| compound | symmetry | method | remark | result | experiment |
|---|---|---|---|---|---|
| YCu | No. 221 | GGA-PBEsol | - | ν_VRH 0.298; v_L (polycrystal) 4.495 km s⁻¹; speed of sound (shear waves, polycrystal) 2.411 km s⁻¹; Debye temperature (elastic) 295.0 K | Poisson's ratio = 0.3 (from measured elastic constants); YCu (Pnma): Debye temperature = 260 K (calorimetric, calorimetry 2-80 K) |
| B1 ZrN | - | GGA-PBE | - | ν_VRH 0.252; v_L (polycrystal) 7.894 km s⁻¹; speed of sound (shear waves, polycrystal) 4.543 km s⁻¹; Debye temperature (elastic) 653.8 K | Poisson's ratio = 0.25, Debye temperature = 515 K (calorimetric, heat capacity) |
| B2 LaMg | No. 221 | GGA-PBE | - | ν_VRH 0.244; v_L (polycrystal) 3.786 km s⁻¹; speed of sound (shear waves, polycrystal) 2.204 km s⁻¹; Debye temperature (elastic) 231.2 K | - |
| Al | Fm-3m | optB88-vdW | - | ν_VRH 0.364; v_L (polycrystal) 6.064 km s⁻¹; speed of sound (shear waves, polycrystal) 2.803 km s⁻¹; Debye temperature (elastic) 365.1 K | Poisson's ratio = 0.34, longitudinal speed of sound = 6300 m/s (293 K), transverse speed of sound = 3.1 km/s (273 K), Debye temperature = 398 K (calorimetric, fitted to heat capacity curve) |
| zincblende SnGe | - | LDA | - | ν_VRH 0.229; v_L (polycrystal) 4.240 km s⁻¹; speed of sound (shear waves, polycrystal) 2.514 km s⁻¹; Debye temperature (elastic) 275.4 K | - |
| zincblende CdSe | No. 216 | PBE+D4 | - | ν_VRH 0.370; v_L (polycrystal) 3.519 km s⁻¹; speed of sound (shear waves, polycrystal) 1.598 km s⁻¹; Debye temperature (elastic) 174.5 K | CdSe (P63mc): Poisson's ratio = 0.37, longitudinal speed of sound = 3.68 km/s (polycrystal, 295 K, ultrasonic pulse-echo), transverse speed of sound = 1.59 km/s, Debye temperature = 180 K |
| Cs | No. 229 | GGA-PBE | - | ν_VRH 0.333 | Poisson's ratio = 0.295 (bcc, 298 K) |
| Ir | - | GGA-PBE | - | ν_VRH 0.241; v_L (polycrystal) 5.412 km s⁻¹; speed of sound (shear waves, polycrystal) 3.162 km s⁻¹; Debye temperature (elastic) 428.0 K | Poisson's ratio = 0.26 (fcc, 293 K), longitudinal speed of sound = 5380 m/s, or 5.38 km/s (fcc, 293 K), transverse speed of sound = 3042 m/s (polycrystal, 293 K), Debye temperature = 425 K (fcc, 0 K) |
| Ba | No. 229 | r²SCAN | - | ν_VRH 0.213; v_L (polycrystal) 2.177 km s⁻¹; speed of sound (shear waves, polycrystal) 1.314 km s⁻¹; Debye temperature (elastic) 107.6 K | Poisson's ratio = 0.28 (bcc, polycrystal, derived from measured elastic moduli), longitudinal speed of sound = 2080 m/s (295 K), transverse speed of sound = 1160 m/s, or 1.16 km/s (295 K), Debye temperature = 110 K (approximate value) |
| LiGaGe | No. 216 | GGA-PBEsol | - | ν_VRH 0.216; v_L (polycrystal) 4.756 km s⁻¹; speed of sound (shear waves, polycrystal) 2.862 km s⁻¹; Debye temperature (elastic) 361.1 K | - |
| Ge | - | GFN1-xTB (tight binding) | - | ν_VRH 0.294; v_L (polycrystal) 4.791 km s⁻¹; speed of sound (shear waves, polycrystal) 2.587 km s⁻¹; Debye temperature (elastic) 296.4 K | Poisson's ratio = 0.28, longitudinal speed of sound = 5.41 km/s, transverse speed of sound = 3.1 km/s (293 K), Debye temperature = 374 K |
| Zr4Co7Si6 | Im-3m | GGA-PBEsol | - | ν_VRH 0.237 | - |
| MnFePt6 | Fm-3m | PET-OMat-S (machine-learned potential) | not the ground state | ν_VRH 0.334; v_L (polycrystal) 4.159 km s⁻¹; speed of sound (shear waves, polycrystal) 2.079 km s⁻¹; Debye temperature (elastic) 281.4 K | - |
| Ca3GeN | Pm-3m | r²SCAN | - | ν_VRH 0.224; v_L (polycrystal) 6.093 km s⁻¹; speed of sound (shear waves, polycrystal) 3.636 km s⁻¹; Debye temperature (elastic) 427.6 K | - |
| TaFe | No. 221 | r²SCAN | - | ν_VRH 0.322; v_L (polycrystal) 4.817 km s⁻¹; speed of sound (shear waves, polycrystal) 2.470 km s⁻¹; Debye temperature (elastic) 338.0 K | - |
| La₄Sn₃ | No. 220 | MACE-MPA-0 (machine-learned potential) | - | ν_VRH 0.240; v_L (polycrystal) 3.268 km s⁻¹; speed of sound (shear waves, polycrystal) 1.912 km s⁻¹; Debye temperature (elastic) 195.7 K | - |
| Na | No. 229 | GGA-PBE | - | ν_VRH 0.341 | Poisson's ratio = 0.342 (bcc) |
| Ag₃SbO₄ | No. 218 | SevenNet-0 (machine-learned potential) | - | ν_VRH 0.429; v_L (polycrystal) 3.637 km s⁻¹; speed of sound (shear waves, polycrystal) 1.282 km s⁻¹; Debye temperature (elastic) 172.5 K | - |
| HgMnO₃ | No. 221 | GGA-PBE | - | ν_VRH 0.354; v_L (polycrystal) 5.251 km s⁻¹; speed of sound (shear waves, polycrystal) 2.496 km s⁻¹; Debye temperature (elastic) 376.0 K | - |
| TiN | - | LDA | - | ν_VRH 0.224; v_L (polycrystal) 10.39 km s⁻¹; speed of sound (shear waves, polycrystal) 6.197 km s⁻¹; Debye temperature (elastic) 979.1 K | Poisson's ratio = 0.22 (ceramic), longitudinal speed of sound = 9.4 km/s (Brillouin scattering), transverse speed of sound = 5.72 km/s (Brillouin scattering), Debye temperature = 636 K (rock-salt (B1)) |
| KInGa₂ | No. 225 | MACE-MPA-0 (machine-learned potential) | - | ν_VRH 0.398; v_L (polycrystal) 2.570 km s⁻¹; speed of sound (shear waves, polycrystal) 1.059 km s⁻¹; Debye temperature (elastic) 121.8 K | - |
| AlCo₃ | No. 221 | GGA-PBEsol | - | ν_VRH 0.385 | - |
| SnSi₂GeO₈ | No. 5 | GGA-PBEsol | doubtful | ν_VRH -0.017 | - |
| BaSrZr2O6 | R3m | rigid-ion Morse (force field) | doubtful | ν_VRH 0.261; v_L (polycrystal) 7.448 km s⁻¹; speed of sound (shear waves, polycrystal) 4.234 km s⁻¹; Debye temperature (elastic) 573.5 K | - |
| rocksalt EuO | - | GGA-PBE | - | ν_VRH 0.231; v_L (polycrystal) 4.591 km s⁻¹; speed of sound (shear waves, polycrystal) 2.714 km s⁻¹; Debye temperature (elastic) 353.7 K | Debye temperature = 350 K |
| Sc | No. 225 | LDA | - | ν_VRH 0.300; v_L (polycrystal) 5.335 km s⁻¹; speed of sound (shear waves, polycrystal) 2.851 km s⁻¹; Debye temperature (elastic) 336.8 K | Sc (P63/mmc): Poisson's ratio = 0.279 (polycrystal, 295 K), longitudinal speed of sound = 5.57 km/s (polycrystal, transducer transit time), transverse speed of sound = 3.07 km/s (polycrystal, transducer transit time); Sc (hcp, P63/mmc): Debye temperature = 360 K |
| B2 CoAl | - | LDA | - | ν_VRH 0.241; v_L (polycrystal) 7.605 km s⁻¹; speed of sound (shear waves, polycrystal) 4.441 km s⁻¹; Debye temperature (elastic) 662.7 K | Debye temperature = 630 K (calorimetric, adiabatic low-temperature calorimetry) |
| rock-salt ScN | Fm-3m | GGA-PBEsol | - | ν_VRH 0.190; v_L (polycrystal) 9.969 km s⁻¹; speed of sound (shear waves, polycrystal) 6.165 km s⁻¹; Debye temperature (elastic) 906.6 K | Debye temperature = 721 K |
| Cd2Al3CrS8 | R-3m | GGA-PBE | - | ν_VRH 0.313; v_L (polycrystal) 5.842 km s⁻¹; speed of sound (shear waves, polycrystal) 3.046 km s⁻¹; Debye temperature (elastic) 375.0 K | - |
| Cr3Mo | Fm-3m | GGA-PBE | - | ν_VRH 0.303; v_L (polycrystal) 7.031 km s⁻¹; speed of sound (shear waves, polycrystal) 3.737 km s⁻¹; Debye temperature (elastic) 533.4 K | - |
| perovskite RbMnF3 | Pm-3m | GGA-PBE | not the ground state | ν_VRH 0.303; v_L (polycrystal) 4.871 km s⁻¹; speed of sound (shear waves, polycrystal) 2.591 km s⁻¹; Debye temperature (elastic) 342.8 K | Poisson's ratio = 0.283 (cubic perovskite, 295 K, Hill average of single-crystal elastic constants, ultrasonic pulse), longitudinal speed of sound = 5.115 km/s (perovskite, 300 K, Hill average of measured single-crystal constants, ultrasonic pulse), transverse speed of sound = 2.811 km/s (perovskite, 300 K, Hill average of measured single-crystal constants, ultrasonic pulse), Debye temperature = 376.6 K (perovskite (cubic), 295 K, from elastic constants, from room-temperature elastic constants, Hill average) |
| Pd | Fm-3m | MACE-MPA-0 (machine-learned potential) | - | ν_VRH 0.352; v_L (polycrystal) 4.214 km s⁻¹; speed of sound (shear waves, polycrystal) 2.016 km s⁻¹; Debye temperature (elastic) 270.6 K | Poisson's ratio = 0.39 (fcc, 298 K, annealed), longitudinal speed of sound = 4.68 km/s (polycrystal), transverse speed of sound = 1900 m/s, or 1.9 km/s (fcc), Debye temperature = 274 K (bulk value) |